DFT results

trimanganese silicide (space group Fm-3m) by revPBE → volume 11 A^3/atom; vs experimental value: volume = 11.67 Å³/atom (diffraction)
CsHoZnTe3 (space group Cmcm) by r2SCAN+rVV10 → a-axis lattice constant 4.364 Å, unit-cell edge length b 16.744 Å, c 11.568 Å; vs experimental value: a = 4.376, b = 16.721, c = 11.582 Å (153 K, X-ray diffraction, on the paper's own axes)
2H-tin disulfide (space group P-3m1) by DFT-LDA → isotropic shear modulus 23.7 GPa, Young's modulus (isotropic average) 58.9 GPa, isotropic Poisson's ratio 0.242, elastic constant C11 134 GPa, elastic constant C12 37.0 GPa, elastic constant C13 16.6 GPa
Pb3Bi(PO4)3 (space group Cc) by HSE06+D3 → E_form -2.0 eV/atom
calcium metaniobate (space group Pbcn) by revPBE → E_form -2.7 eV/atom; vs experimental value: formation enthalpy = -2664 kJ/mol (powder, 298.15 K)
cobalt monophosphide (space group Pnma) by vdW-DF3-opt2 → a-axis lattice constant 5.052 Å, unit-cell edge length b 3.260 Å, c 5.516 Å; vs experimental value: a = 5.6 Å (oP8, on the paper's own axes)
erbium aluminum garnet (space group Ia-3d) by vdW-DF3-opt2 → a-axis lattice constant 11.969 Å; vs experimental value: a = 11.983 Å (295 K, diffraction)
orthorhombic tin selenide (space group Pnma) by rev-vdW-DF2 → bulk elastic modulus 30 GPa; vs experimental value: bulk modulus = 39.8 GPa (GeS-type orthorhombic (Phase I), powder, 300 K, EOS fit to synchrotron XRD P-V data)